Formula, Symmetry, Case, observed, Method, Remark, V/N [A^3/atom]
ZnAl2SiO6, P4/mmm, -, -, SevenNet-0 (machine-learned potential), -, 10
Sr6Li2SbAsO12, "R-3, #148", +1.6% (11-20) biaxial strain, -, DFT-PBEsol, -, 14
NiPtCoFe, "Pmmm, #47", +0.75% (001) biaxial strain, -, SevenNet-l3i5 (machine-learned potential), -, 12
Nb4Cr2C3, "P-3m1, #164", -, -, DFT-r2SCAN, -, 13
ordered TaMoS2.5Se1.5, "Pm, #6", -0.5% (001) biaxial strain, -, PBE+D3(BJ), -, 19
PbTiO4, Cmmm, +1.2% biaxial strain in the (001) plane, -, PET-MAD-S 1.6 (machine-learned potential), -, 12
Mg3PbS4, "R3m, #160", at a pressure of 1.5 GPa, -, PET-MAD-S 1.6+D3(BJ) (machine-learned potential), -, 24
ordered Hf0.25Ti0.75O2, "Pmmm, #47", -, -, SevenNet-0 (machine-learned potential), -, 11
Ti4CN, I-4m2, -1% uniaxial strain along [100], -, DFT-PBEsol, -, 13
rocksalt mercury telluride, "Fm-3m, #225", relaxed from P3121, HgTe (F-43m): volume 33.85 Å³/atom (diffraction), rSCAN, doubtful: the cell's symmetry or starting geometry may have kept it from a lower structure, 28
VNbO4, Cmmm, +1% biaxial strain in the (001) plane, -, PET-OMat-S (machine-learned potential), -, 12
Ga2AlSbAs2, P3m1, -, -, DFT-r2SCAN, -, 25
NiFe3Na4O8, "R-3m, #166", -, -, PBE+U, -, 11
rocksalt cesium bromide, -, at a pressure of 2 GPa, -, SCAN, -, 43
ordered In0.25Sc0.75N, "Pmm2, #25", -, -, DFT-r2SCAN, -, 14
MoWO5, "Amm2, #38", -1% (100) biaxial strain, -, MACE-MPA-0 (machine-learned potential), -, 14
Cs2SnF6, Fm-3m, -, -, DFT (LDA), -, 19
ordered Ba0.5Sr0.5TiO3, "P4/mmm, #123", under uniaxial strain of -0.8% in the [110] direction, -, CHGNet 0.3.0 (machine-learned potential), -, 13
ordered Hf0.25Zr0.75O2, "P-4m2, #115", -3% (001) biaxial strain, -, DFT-PBEsol, -, 11
CrMnC2, "Amm2, #38", -, -, PET-OMat-S (machine-learned potential), -, 8
Sc2O3 (scandium oxide), "C2/m, #12", -, Sc2O3 (Ia-3): volume 11.96 Å³/atom (diffraction), CHGNet 0.3.0 (machine-learned potential), -, 12
WSiC2, "P3m1, #156", +0.75% (0001) biaxial strain, -, DFT-PBE, -, 12
ordered In0.5Al0.5P, "R3m, #160", -1% (0001) biaxial strain, -, DFT-PBE, -, 23
Ge3Sn, P21/m, -0.8% biaxial strain in the (001) plane, -, PET-OMAD-S (machine-learned potential), -, 25